First-principles data

According to PET-OMat-S (machine-learned potential), Sn2CO6 in C222 has an atomic volume of 16.8 Å³ per atom.

According to PET-MAD-S 1.6 (machine-learned potential), RuNiAl2 in Cmmm (+2% uniaxial strain along [100]) has an atomic volume of 12.7 Å³ per atom.

According to DFT-LDA, PtPdSi2 in Pmc21 has an atomic volume of 14.6 Å³ per atom.

According to PET-OMat-S (machine-learned potential), Ta2NbCo9 in P-3m1 has an atomic volume of 12.0 Å³ per atom.

At the GGA-PBE level, Au2CuSn3 in P63/mcm (+2% biaxial strain in the (0001) plane) shows an atomic volume of 23.4 Å³ per atom.

At the r²SCAN level, CoNi4Si10 in Immm shows an atomic volume of 12.8 Å³ per atom.

According to PET-OMat-S (machine-learned potential), AuCrS2 in R-3m has an atomic volume of 19.4 Å³ per atom. As measured, AuCrS2 (R3m) has a volume of 18.78 Å³/atom (diffraction).

According to r2SCAN+D4, K5RbS6 in Amm2 (-3% biaxial strain in the (100) plane) has an atomic volume of 29.9 Å³ per atom.

According to GGA-PBEsol, HgTe in P63/mmc has an atomic volume of 33.5 Å³ per atom. When HgTe (F-43m) is measured, the volume is 33.50 Å³/atom (diffraction).

According to MACE-MPA-0 (machine-learned potential), ordered Hf0.25Zr0.75O2 in I-42m has an atomic volume of 11.7 Å³ per atom.

According to PET-MAD-S 1.6 (machine-learned potential), AgCuPdBi in F-43m has an atomic volume of 18.0 Å³ per atom.

According to r²SCAN, Ce3SnO8 in C2/m has an atomic volume of 12.8 Å³ per atom.

At the PW91 level, BaAl2 in Fd-3m shows an atomic volume of 25.9 Å³ per atom.

At the DFT-LDA level, AlB3P4 in P-43m shows an atomic volume of 13.4 Å³ per atom.

At the GGA-PBEsol level, Nb2Mo2CN3 in P3m1 shows an atomic volume of 10.3 Å³ per atom.

At the DFT-LDA level, Mn2ZrTiO6 in R3 (-0.75% biaxial strain in the (0001) plane) shows an atomic volume of 10.7 Å³ per atom.

At the SevenNet-0 (machine-learned potential) level, ZnCdCu2F8 in Cmme shows an atomic volume of 12.0 Å³ per atom.

According to DFT-LDA, MgGeN2 in R3m has an atomic volume of 11.6 Å³ per atom.

At the GFN1-xTB (tight binding) level, ordered Si0.5Ge0.5 in Pmma shows an atomic volume of 23.1 Å³ per atom.

According to rSCAN, ordered ZnS0.5Se0.5 in P3m1 (+1.5% uniaxial strain along [11-20]) has an atomic volume of 21.1 Å³ per atom.

At the PET-OMat-S (machine-learned potential) level, Cd2Zn8S8TeSe in Pm (+0.75% uniaxial strain along [100]) shows an atomic volume of 22.6 Å³ per atom.

At the GGA-PBE level, WCrO6 in P4/mmm shows an atomic volume of 12.9 Å³ per atom.

At the GGA-PBE level, TiTaMo4 in P2/m shows an atomic volume of 16.2 Å³ per atom.

At the PET-OMAD-S (machine-learned potential) level, tetragonal TaRu (+3.6% uniaxial strain along [100]) shows an atomic volume of 15.5 Å³ per atom. Measurements on unstrained TaRu (P4/mmm) find a volume of 15.37 Å³/atom (diffraction).